Calculated properties

crystal; symmetry; case; theory; remark; result; measured
Zr₃V₂CN₄; P3m1; -; optB86b-vdW; -; "density of states N(E) averaged over approximately EF ± 0.2 eV 0.672 states/eV per atom; spin polarization near the Fermi level -7.11 %; highest spin moment of any atom 0.229 μ_B"; -
Rb₂ScAgCl₆; Fm3̄m; -; r²SCAN; -; lowest zone-center optical phonon frequency (negative if imaginary) -37.79 cm⁻¹; -
MgZn2O3; Immm; -; optB86b-vdW; -; structural energy difference relative to the P3̄m1 form -2.40 meV atom⁻¹; -
Mn5Si; R32; -; HISS; doubtful; average volume per atom 16.8 Å³/atom; -
LaNi2P2; I4/mmm; +1% biaxial strain in the (001) plane; HSE06; -; density of states N(E) averaged over approximately EF ± 0.2 eV 0.285 states/eV per atom; -
PtTe; R3̄m; ε_[11̄00] = -2.4%, uniaxial; r2SCAN+D3(BJ); -; "density of states N(E) averaged over approximately EF ± 0.2 eV 0.444 states/eV per atom; average electron speed at the Fermi level 8.227 10⁵ m/s; energy relative to the unstrained structure 3.617 meV atom⁻¹; axial stress under uniaxial loading (tensile positive) -2.115 GPa"; -
MgZn₂S₂Te; P3m1; -; PET-MAD-S 1.6+D3(BJ) (machine-learned potential); without LO-TO splitting; highest-frequency Γ mode without LO–TO splitting 358 cm⁻¹; -
Ba₅Bi₂OSe; P4/mmm; -; PBEsol; -; calculated bandgap energy 0.41 eV; -
ZnSc₂SSe₃; P1; -; r²SCAN; -; ΔHf -1.46 eV per atom; -
ZnCd2C3N6; C2/m; +2% biaxial strain in the (010) plane; r2SCAN+D3(BJ)-ATM; without LO-TO splitting; highest-frequency Γ mode without LO–TO splitting 2034 cm⁻¹; -
ordered Si₀.₅Ge₀.₅; P3m1; 6 GPa; GFN1-xTB (tight binding); without LO-TO splitting; highest-frequency Γ mode without LO–TO splitting 375 cm⁻¹; Si0.5Ge0.5 (diamond-type random alloy, Fd-3m): highest zone-centre phonon 490 cm⁻¹ (film, 300 K, Raman scattering)
Pd₃Se₂; R32; 10 GPa; r²SCAN; -; lowest zone-center optical phonon frequency (negative if imaginary) 130.2 cm⁻¹; -
Sc₂Nb₂O₇; C2/m; -; r²SCAN; -; mean bond length at the Nb site for 4-fold coordination 1.946 Å; -
BaLuO₂Cl; P4mm; -; PBEsol; -; "isotropically averaged refractive index n(λ → ∞) 1.882; extraordinary minus ordinary refractive index -0.073"; -
AlSnO3; P-31m; -; HSE06; doubtful: it includes the strain energy of another functional's geometry; ΔHf -2.28 eV per atom; -
Zn₂CdAl₂; I4/mmm; -; r²SCAN; -; average volume per atom 18.0 Å³/atom; -